| formula | space group | system | method | remark | volume [A^3/atom] | expt. |
|---|---|---|---|---|---|---|
| BeZn4Se4Te | R3m, rhombohedral | - | MACE-MPA-0+D3(BJ) (machine-learned potential) | - | 23 | - |
| Nb6CuAsP | P-6, hexagonal | -1.2% (0001) biaxial strain | DFT (PBEsol) | - | 16 | - |
| C6H2Br2N2O | P2_12_12_1, orthorhombic | under an applied pressure of 1 GPa | r2SCAN+D3(BJ)-ATM | - | 13 | C6H2Br2N2O (P212121) at ambient pressure: volume 13.87 Å³/atom (200 K, diffraction) |
| MgCdSi2As4 | I-4 | - | PET-MAD-S 1.6 (machine-learned potential) | - | 24 | - |
| TiPt6Sn | P4/mmm, tetragonal | - | optB88-vdW | - | 16 | - |
| C7H4F2Se | P21/m | at 0.5 GPa | r2SCAN+D3(BJ) | doubtful: the cell isn't fully relaxed | 13 | - |
| Ta4Co5P5 | I-4, tetragonal | under an applied pressure of 4 GPa | DFT (PBEsol) | - | 14 | - |
| MgAg2Zn | P4/mmm, tetragonal | - | HISS | - | 17 | MgAg2Zn (Fm-3m): volume 16.78 Å³/atom (diffraction) |
| Bi2Te3 | P-3m1, trigonal | +2% (0001) biaxial strain | r2SCAN+D3(BJ) | - | 36 | unstrained Bi2Te3 (R-3m): volume 33.95 Å³/atom (diffraction) |
| Co2Pt2PdNi | P4mm | - | PET-OMat-S (machine-learned potential) | - | 13 | - |
| BaSrAg2PSb | Imm2, orthorhombic | - | SevenNet-0 (machine-learned potential) | - | 28 | - |
| Mn6FeInO2 | Fm-3m | -1.2% biaxial strain in the (001) plane | SevenNet-0 (machine-learned potential) | - | 16 | - |
| ZnGaSnBi3 | Imm2 | - | PET-OMAD-S (machine-learned potential) | - | 33 | - |
| InSb3Al4N8 | R3m, rhombohedral | - | PET-OMat-S (machine-learned potential) | - | 15 | - |
| Nb2Rh2GaBi | I-42d | - | HSE12s | - | 19 | - |
| PuSi | Pnma | - | SevenNet-0 (machine-learned potential) | - | 22 | volume 21.85 Å³/atom (diffraction) |
| SrPb2Se3 | Immm, orthorhombic | - | PET-OMAD-S (machine-learned potential) | - | 29 | - |
| Mg2LaPt | Cmcm, orthorhombic | - | HSE06 hybrid DFT | - | 23 | - |
| Co6NiTa2V2 | P3m1, trigonal | -1.5% (0001) biaxial strain | r2SCAN meta-GGA | - | 12 | - |
| PdCo2PtIn2 | P3m1, trigonal | - | HSE12s | - | 16 | - |
| AlGaTa2O8 | Cm, monoclinic | - | DFT (PBEsol) | - | 12 | - |
| Pb2Cd2SnS5 | I4mm | +1% biaxial strain in the (110) plane | GAM | - | 27 | - |
| Au3AsO6 | Cmmm, orthorhombic | - | r2SCAN meta-GGA | - | 13 | - |
| La3Ni2O6 | I4/mmm, tetragonal | -1.2% (001) biaxial strain | DFT (PBEsol) | - | 13 | unstrained La3Ni2O6 (I4/mmm): volume 13.83 Å³/atom (298 K, diffraction) |